r2SCAN+DMFT at 600 K with no U on the anions, paramagnetic, from the conductivity under 0.5 eV gives tetragonal Sr3LaTi4N8 (P4mm) (double counting: following, bands: r2scan, kelvin: 600, wavelength: 5000) an effective plasma frequency ωp from the DMFT optical spectral weight below 0.5 eV of 2.67 eV.

r2SCAN+rVV10 gives the (12-30) surface of Nd(OH)3 (P63/m) a γ_surf of 0.64 J/m².

r2SCAN+rVV10 predicts that the (230) surface of MgAl2SiP4 (Pmn21) has a γ_surf of 0.99 J/m².

r2SCAN+U gives KNi2CoO6 (C2/c) a net spin moment of 0.00 μ_B/atom.

r2SCANh gives orthorhombic ScInMoO6 (Pbcn) a net spin moment of 0.00 μ_B/atom.

r2SCAN+U predicts that MgCo2V2O8 (C2/m) has a largest atom-resolved magnetic moment of 2.59 μ_B, a magnetization of 0.00 T and a FM stabilisation energy against the most favourable competing order of -1 meV per magnetic atom.

phonons alone in r2SCAN, at 300 K gives tetragonal Mg2HfIr2Cu (P4/mmm) an electron mean free path λ at 300 K (r2SCAN) of 21.2 nm.

r2SCAN+rVV10 with independent particles and HSE06's gap predicts that GaAlSb2 (P-4m2) has a polarization-dependent absorption edge shift of 0.03 eV, a high-frequency dielectric constant ε∞ in the independent-particle approximation of 11.54, a photovoltaic efficiency limit for an absorber thickness of 500 nm of 24.7 % and an absorption coefficient at 589 nm of 3.69 per μm.

DFT-r2SCAN predicts that tetragonal BaIr4B4 (P42/n) has a ΔHf of -0.45 eV atom⁻¹.

AMSET without the carriers' screening of phonons (r2SCAN's bands fitted to HSE06's, with spin-orbit coupling) predicts that orthorhombic Sr2Ge (Pnma) has an AMSET-calculated electron mobility μe at 600 K of 50 cm²/(V s), an n-type Seebeck coefficient S (10¹⁹ cm⁻³, 600 K, AMSET) of -260 uV/K, a μe (AMSET, 600 K, second-best axis) of 26 cm²/(V s), a 1/τ_POP (electrons, pure crystal, 600 K) of 108.4 per ps, a POP share of the total electron scattering rate at 600 K (pure crystal) of 98 % and an electrical conductivity σ calculated with AMSET for 10¹⁹ cm⁻³ electron doping at 600 K of 73 S/cm.

r2SCAN+rVV10 predicts that orthorhombic GeSe (Cmcm) has an atomic volume of 26.2 Å³/atom. In experiments on GeSe (Pnma), the volume is 22.91 Å³/atom (diffraction).

DFT-r2SCAN gives rhombohedral CaBi6S4 (R-3m) a ΔHf of -0.59 eV atom⁻¹.